Computed values

We ran DFT (PBEsol) on ordered Ta<sub>0.5</sub>Nb<sub>0.5</sub>N in #44 (under biaxial strain of +1.5% in the (001) plane) and found that its average volume per atom is 10.9 Å³ per atom.
We ran DFT (PBEsol) on Ti<sub>2</sub>La<sub>2</sub>O<sub>7</sub> in #36 (under biaxial strain of -1.5% in the (010) plane) and found that its average volume per atom is 12.2 Å³ per atom. When unstrained Ti2La2O7 (P21) is measured, the volume is 12.65 Å³/atom (diffraction).
We ran Stillinger-Weber (force field) on Cd2Hg2SSeTe2 in Pmm2, No. 25 and found that its average volume per atom is 29.9 Å³ per atom.
When ordered PtGe<sub>0.25</sub>Si<sub>0.75</sub> in #6 is calculated with WC, the average volume per atom is 15.5 Å³ per atom.
We ran DFT (PBE) on NbO<sub>2</sub> in #88 and found that its average volume per atom is 11.9 Å³ per atom.
We ran DFT (PBEsol) on InAlO3 in P63/mmc (+0.5% biaxial strain in the (0001) plane) and found that its average volume per atom is 11.0 Å³ per atom.
When NaInS in #28 is calculated with rVV10, the average volume per atom is 27.8 Å³ per atom.
When BiBaLi in #187 is calculated with PET-MAD-S 1.6 (machine-learned potential), the average volume per atom is 33.8 Å³ per atom.
We ran GFN1-xTB (tight binding) on ordered W<sub>0.5</sub>Mo<sub>0.5</sub>S<sub>2</sub> in #160 (uniaxial strain ∥ [1-100]: +3%) and found that its average volume per atom is 17.5 Å³ per atom.
When Fe<sub>2</sub>Mn in #12 (under biaxial strain of +1.5% in the (001) plane) is calculated with MEAM (force field), the average volume per atom is 12.1 Å³ per atom.
We ran r2SCAN meta-GGA on NbLi<sub>2</sub>Se<sub>2</sub> in #115 (under biaxial strain of +1.6% in the (001) plane) and found that its average volume per atom is 20.8 Å³ per atom.
We ran DFT (PBEsol) on MgCd2ZnO4 in Pm and found that its average volume per atom is 13.8 Å³ per atom.
When zinc-blende GaSb in F-43m (+1% biaxial strain in the (001) plane) is calculated with DFT (PBE), the average volume per atom is 30.6 Å³ per atom.
When Y2Sc4InN7 in R3m (+3% biaxial strain in the (11-20) plane) is calculated with PET-MAD-S 1.6 (machine-learned potential), the average volume per atom is 13.0 Å³ per atom.
We ran PBE+D3(BJ) on Sn<sub>3</sub>CuO<sub>4</sub> in #25 and found that its average volume per atom is 17.2 Å³ per atom.
We ran PBEsol+D3 on ordered Ga<sub>0.25</sub>Al<sub>0.75</sub>N in #115 and found that its average volume per atom is 10.7 Å³ per atom.
We ran DFT (PBEsol) on tetragonal SrC<sub>2</sub> and found that its average volume per atom is 18.5 Å³ per atom. In the lab, SrC2 (I4/mmm) shows a volume of 19.09 Å³/atom (diffraction).
When CdZrO3 in R3c is calculated with AM05, the average volume per atom is 13.0 Å³ per atom.
We ran AM05 on Sn<sub>2</sub>CGe in #156 and found that its average volume per atom is 22.4 Å³ per atom.
We ran DFT (PBEsol) on ordered W<sub>0.75</sub>Mo<sub>0.25</sub>O<sub>3</sub> in #25 (under biaxial strain of +1.6% in the (001) plane) and found that its average volume per atom is 14.2 Å³ per atom.
When TiZrPb<sub>2</sub>O<sub>6</sub> in #160 (under biaxial strain of +1% in the (0001) plane) is calculated with MACE-MPA-0+D3(BJ) (machine-learned potential), the average volume per atom is 13.9 Å³ per atom.
When CuSbS<sub>2</sub> in #160 (under 4 GPa pressure) is calculated with r2SCAN meta-GGA, the average volume per atom is 20.4 Å³ per atom. In experiments on CuSbS2 (Pnma) at ambient pressure, the volume is 20.70 Å³/atom (diffraction).
When Mo<sub>2</sub>LaLiO<sub>8</sub> in #82 is calculated with LAK, the average volume per atom is 13.7 Å³ per atom.
When Zn<sub>6</sub>K<sub>2</sub>O<sub>7</sub> in #136 is calculated with DFT (PBEsol), the average volume per atom is 13.0 Å³ per atom. When Zn6K2O7 (P42nm) is measured, the volume is 13.20 Å³/atom (diffraction).
We ran DFT (PBEsol) on ordered Ge<sub>0.5</sub>Si<sub>0.5</sub>O<sub>2</sub> in #113 (under biaxial strain of +2.4% in the (001) plane) and found that its average volume per atom is 8.9 Å³ per atom.
We ran DFT-LDA on AlZrB<sub>4</sub> in #47 (under biaxial strain of +1% in the (001) plane) and found that its average volume per atom is 9.2 Å³ per atom.
We ran PET-MAD-S 1.6 (machine-learned potential) on ZnC<sub>2</sub>Se<sub>2</sub> in #7 (under biaxial strain of +2.4% in the (010) plane) and found that its average volume per atom is 16.3 Å³ per atom.
We ran DFT (PBEsol) on Co2OS in P-6m2 (at 2.5 GPa) and found that its average volume per atom is 9.9 Å³ per atom.
We ran DFT (PBEsol) on K3TaNb2O9 in Cmmm (+0.8% biaxial strain in the (001) plane) and found that its average volume per atom is 12.8 Å³ per atom.
When MoCrN<sub>2</sub> in #123 is calculated with DFT (PBEsol), the average volume per atom is 9.3 Å³ per atom.
When rhombohedral BiAgSe<sub>2</sub> is calculated with DFT-LDA, the average volume per atom is 23.3 Å³ per atom. Experiment gives it a volume of 24.77 Å³/atom (diffraction).
When Ru<sub>4</sub>YLaSb<sub>4</sub> in #12 (uniaxial strain ∥ [001]: +0.75%) is calculated with MACE-MPA-0 (machine-learned potential), the average volume per atom is 21.4 Å³ per atom.